Computed values

[HSE06@PBE] Ga2SeTe (P-3m1, No. 164), nanosheet, 2L: calculated lowest direct band-gap energy E_dir = 1.597 eV; vs measured: GaTe0.5Se0.5 (alloy, monoclinic, C2/m): band gap = 1.8 eV (nanostructure, photoluminescence)
[PBE] scandium niobium cobalt antimonide (ScNbCo2Sb2) (R3m, No. 160), (11-20) surface, 8.3-Å-thick slab (remark: doubtful: the gap is so narrow that the bands may be crossed or inverted): calculated lowest direct band-gap energy E_dir = 0.108 eV